Calculated properties

HfSSe [Cm], ultrathin sheet, 2 monolayers / PBE0@PBE / CBM depth below vacuum: 4.38 eV
rubidium oxide (Rb₂O) [R3̄m], (101̄1) facet, d_slab = 18.2 Å / r²SCAN (remark: doubtful: it includes the strain energy of another functional's geometry) / γ_surf: 0.21 J/m2
HfGe₃Si₂N₈ [Pm] / GGA-PBE / V/N: 12.7 Å³/atom
Al4As3Sb [Amm2] / GGA-PBE (remark: doubtful) / mean electronic dielectric constant ε_∞: 10.53
W2Mo5 [C2/m] / GGA-PBEsol / density of electronic states g(E) within roughly 0.2 eV on either side of the Fermi level: 0.565 states/eV per atom
NbWSi₄ [C2/m] / GGA-PBE / density of electronic states g(E) within roughly 0.4 eV on either side of the Fermi level: 0.262 states/eV per atom
TiBr₃Cl [P2] / PBE+D3(BJ) / crystallographic density D_x: 3.788 g/cm^3 / mean nearest-neighbor separation: 2.387 Å / unit-cell edge length a: 6.097 Å / b-axis lattice constant: 7.635 Å / c lattice constant: 6.306 Å / conventional-cell β: 105.3 °
brannerite-type cadmium metavanadate / GGA-PBEsol / unit-cell edge length a: 9.367 Å / b-axis lattice constant: 3.535 Å / c lattice constant: 6.935 Å / crystallographic density D_x: 4.885 g/cm^3 / mean nearest-neighbor separation: 1.778 Å / conventional-cell β: 113.3 °; vs lab value: a = 9.37, c = 6.955 Å (powder X-ray diffraction, on the paper's own axes), density 4280 kg/m³
boron oxide (B₂O₃) [R3̄c], ultrathin sheet, 3 monolayers / DFT-LDA / electron band mass: 0.54 m_0
Mg₂CdZn₃O₆ [R3] / SevenNet-l3i5 (machine-learned potential) / V/N: 13.0 Å³/atom
rock-salt hafnium nitride, (001) facet, d_slab = 11.2 Å / GGA-PBE (remark: doubtful: it includes the strain energy of another functional's geometry) / γ_surf: 1.36 J/m2
Hf₃Se₅Te [Cm], ultrathin sheet, 2 monolayers / GGA-PBEsol (remark: doubtful) / work function Φ: 5.13 eV
ordered W₀.₇₅Mo₀.₂₅Si₂ [Cmmm] / GGA-PBEsol / Θ_D (elastic): 645.5 K
TaMoN₂ [P6₃/mmc], O_N, 1 out of 16 / GGA-PBEsol (remark: doubtful: it includes the strain energy of another functional's geometry) / substitution energy: -0.94 eV
2H-tungsten disulfide [P6₃/mmc], ultrathin sheet, thickness 1 layer / DFT-LDA / calculated band gap: 2.00 eV; vs lab value: WS2 (monolayer, P63/mmc): optical gap 1.96 eV (monolayer, 300 K, photoluminescence)
monoclinic gallium oxide, (001) facet, d_slab = 11.4 Å / SevenNet-l3i5 (machine-learned potential) / γ_surf: 0.97 J/m2
ordered AlSb₀.₇₅P₀.₂₅ [P4̄3m] / GGA-PBEsol / crystallographic density D_x: 3.921 g/cm^3 / mean nearest-neighbor separation: 2.514 Å / unit-cell edge length a: 5.977 Å / average bond length from Sb to its 4 closest atoms: 2.642 Å
In₂CS [R3m], (112̄0) facet, d_slab = 5.8 Å / PET-OMat-S (machine-learned potential) / γ_surf: 0.76 J/m2
NiZnSn2 [P-3m1], (10-10) surface, 3.6 Å film / PET-OMat-S (machine-learned potential) / γ_surf: 0.69 J/m2
SnPtTe4 [C2/m], (100) surface, 16.4 Å film / r²SCAN / calculated band gap: 0.00 eV
Mg2SnSiN4 [I-4] / DFT-LDA / calculated largest spacing between adjacent energy levels near the Fermi level: 2.353 eV / calculated HOMO-LUMO energy gap ΔE_HL: 2.353 eV
Sc2Sb6SeSTe10, sheet / HSE (remark: doubtful: it includes the strain energy of another functional's geometry) / mixing energy relative to isostructural ScSb₃SeTe₅ and ScSb₃STe₅ sheets: -0.435 meV/atom
InB3P2Sb2 [Pm] / PW91 / density of electronic states g(E) within roughly 0.4 eV on either side of the Fermi level: 0.278 states/eV per atom
Cd6Se5Te [P1] / HSE06@PBE / calculated largest spacing between adjacent energy levels near the Fermi level: 1.081 eV / calculated HOMO-LUMO energy gap ΔE_HL: 1.081 eV
L10 NiFe [P4/mmm], (110) facet, d_slab = 3.5 Å / MACE-MPA-0 (machine-learned potential) / γ_surf: 2.08 J/m2
SnBiSbTe4 [R3m] / rev-vdW-DF2 / bulk modulus: 33 GPa
wurtzite AlN [P63mc], (10-10) surface, 8.1 Å film / DFT-LDA / calculated band gap: 2.66 eV; vs lab value: bulk AlN (hexagonal, P63mc): band gap 6.28 eV (0 K)
HfTiGe₂Si₂ [C2], (100) facet, d_slab = 6.5 Å / GGA-PBEsol / γ_surf: 1.80 J/m2
rock-salt lead selenide / DFT-LDA / V/N: 27.4 Å³/atom; vs lab value: volume 28.71 Å³/atom (diffraction)
Zn2SeS [P-4m2] / DFT-LDA / highest zone-center phonon frequency of the computed cell: 312.5 1/cm / mixing enthalpy with respect to F4̄3m ZnS and F4̄3m ZnSe: 10.25 meV/atom
LaAl2Pb2 [P-3m1], (10-11) surface, 10.9 Å film / DFT-LDA / work function Φ: 4.09 eV
Sr₂SnBiP₂ [P4mm] / MACE-MPA-0 (machine-learned potential) / c44: 2.30 GPa